Calculated properties

cubic perovskite SrTiO₃ ((110)-plane biaxial strain: +2.4%) was studied in rigid-ion Morse (force field), where its lowest optical phonon at the zone centre (negative if imaginary) equals 142.7 cm⁻¹. Al1 As1 Br1 Cu1 (I2₁2₁2₁, no. 24) ((001)-plane biaxial strain: +0.8%) was studied in DFT-PBE, where its longest distance from Al to its first shell of neighbours equals 2.528 Å and its strain normal to the (001) plane equals -0.751 %. Ge1 O4 Sn1 (Cmmm, no. 65) ((010)-plane biaxial strain: +1.5%) was studied in rigid-ion Morse (force field), where its volume equals 11 Å³/atom. cubic SrVO₃ (Pm-3m, no. 221) (at 12 gigapascals) was studied in DFT-PBE, where its volume equals 11 Å³/atom. In the lab, SrVO3 (Pm-3m) at ambient pressure shows a volume of 11.32 Å³/atom (diffraction). Br1 S1 Sb1 (Pnma, no. 62) ((010)-plane biaxial strain: -2%) was studied in PBE+D3, where its electron effective mass equals 0.36 m_e. InAl5N6 (P31m) was studied in PBEsol+D3, where its formation energy equals -1.4 eV/atom. Nb3 Ni1 Zn1 (I4mm, no. 107) (ε_[100] = -1.6%, uniaxial) was studied in PET-OMAD-S (machine-learned potential), where its energy relative to the unstrained cell equals 0.768 meV/atom and its uniaxial stress, positive in tension equals -1.087 GPa. A sheet of HfVS4 (+1.6% uniaxial strain in its plane, at right angles to a shortest lattice vector, other dimensions held) was studied in DFT-PBE, where its density of states within about 0.2 eV of the Fermi level equals 0.491 states/eV per atom, its spin polarisation near the Fermi level equals 96.53 %, its largest spin moment on one atom equals 1.045 μB, its energy relative to the unstrained cell equals 1.867 meV/atom and its uniaxial stress, positive in tension equals 1.130 N/m. berlinite (AlPO4) (P3121) (+3% uniaxial strain along [11-20]) was studied in DFT-PBEsol, where its volume equals 13 Å³/atom. In the lab, unstrained AlPO4 (P3221) shows a volume of 12.88 Å³/atom (298 K, diffraction). Within MEAM (force field), V (Im-3m, no. 229) (at 3 gigapascals) is found to have a volume of 14 Å³/atom. In the lab, V (Im-3m) at ambient pressure shows a volume of 13.83 Å³/atom (diffraction). Li9Si4 (P63/mmc) (on the lattice of Li9Ge4) was studied in DFT-PBE, where its density of states within about 0.4 eV of the Fermi level equals 0.215 states/eV per atom. Hf1 Si4 Ti1 Zr2 (Pm, no. 6) was studied in DFT-PBE, where its density of states within about 0.2 eV of the Fermi level equals 0.284 states/eV per atom.